Computed values

PBEsol run on In₂Sr₂O₂S₃ (space group C2/m, No. 12) finished: theoretical energy band gap = 1.89 eV
HSE06+D3 run on W₃Se₃S₂Te (space group Cm, No. 8), +4.5% shear strain between [100] and [010] finished: theoretical energy band gap = 1.37 eV
LDA run on TiSc₂Mg₂ (space group I4/mmm, No. 139) finished: theoretical energy band gap = 0.00 eV
LAK run on chalcopyrite SnZnP₂ (space group I4̄2d, No. 122), +3% biaxial strain in the (110) plane finished: theoretical energy band gap = 1.26 eV [measured: unstrained SnZnP2 (I-42d): band gap 1.45 eV (298 K)]
RS-DDH+SOC run on TaGaO₄ (space group Immm, No. 71) finished: theoretical energy band gap = 4.22 eV [measured: TaGaO4 (P2/c): band gap 4.61 eV (powder, diffuse reflectance)]
r2SCAN run on CdSrBa₂Te₄ (space group Imma, No. 74), Imma order with 46% unlike pairs finished: theoretical energy band gap = 1.29 eV
DD-r2SCANH run on Cs₂H₂Te (space group C2/c, No. 15) finished: theoretical energy band gap = 4.63 eV
GLLB-SC run on α-Si₃N₄ (space group P31c, No. 159), +5.4% shear strain between [0001] and [11-20] finished: theoretical energy band gap = 7.37 eV [measured: unstrained Si3N4 (P31c): optical gap 5.6 eV (powder, diffuse reflectance edge)]
evGW0@r2SCAN run on Cd₆S₂SeTe₃ (space group Cm, No. 8), +2% biaxial strain in the (001) plane finished: theoretical energy band gap = 1.17 eV
SCAN run on IrAuCs₂Cl₆ (space group Fm3̄m, No. 225) finished: theoretical energy band gap = 0.28 eV
OFR2 run on Pt₈Nb (space group I4/mmm, No. 139) finished: theoretical energy band gap = 0.00 eV
LDA run on ZnMg₂BN₃ (space group P6₃/mmc, No. 194) finished: theoretical energy band gap = 1.05 eV
DD-r2SCANH run on PSF₃ (space group Pmn2₁, No. 31), at 6 GPa finished: theoretical energy band gap = 8.28 eV
DD-r2SCANH run on LiRbCsSb (space group P2₁/m, No. 11) finished: theoretical energy band gap = 2.04 eV
PBEsol run on In₂CaSiO₆ (space group Cc, No. 9) finished: theoretical energy band gap = 2.19 eV
HSE06 run on SnIn₂Se (space group Pmn2₁, No. 31) finished: theoretical energy band gap = 0.00 eV